Simulation summary

Mg2Cd2STe3 (space group Pmm2) by r2SCAN -> mean atomic volume 31.5 Å3/atom
Mn2LaGe2 (space group I4/mmm), -1.5% biaxial strain in the (001) plane by PBEsol -> average DOS within approximately ±0.2 eV of the Fermi level 0.663 states/eV per atom, spin polarization around the Fermi energy -32.14 %, maximum atom-resolved spin moment 2.185 μ_B; vs expt.: unstrained Mn2LaGe2 (I4/mmm): ordered moment = 3 μB (for Mn, 2 K, neutron diffraction)
CoMnP (space group P-62m), +2.4% biaxial strain in the (0001) plane by PET-OMat-S (machine-learned potential) -> elastic strain energy 10.86 meV atom⁻¹, mean in-plane stress σ_∥ (positive = tensile) 6.504 GPa
HgCsSb (space group P6_3/mmc) by PBE -> C44 7.67 GPa, Voigt-Reuss-Hill Poisson ratio ν_VRH 0.262, longitudinal wave speed c_L in a polycrystal 2.386 km s⁻¹, transverse elastic wave velocity in the polycrystal 1.354 km s⁻¹, Debye temperature from elastic constants 128.5 K
PtCoFe6 (space group P4/mmm) by r2SCAN -> computed band-gap energy 0.00 eV
MnFePd3Ni3 (space group Amm2) by MACE-MPA-0 (machine-learned potential) -> mean atomic volume 13.3 Å3/atom
ordered Hg0.5Mg0.5Se (space group P6_3mc) by PBE+D3(BJ) -> mean atomic volume 27.6 Å3/atom
LaAgO2 (space group R-3m), +1% uniaxial strain along [0001] by PBEsol -> elastic strain energy 0.846 meV atom⁻¹, axial stress under uniaxial loading (tensile positive) 1.486 GPa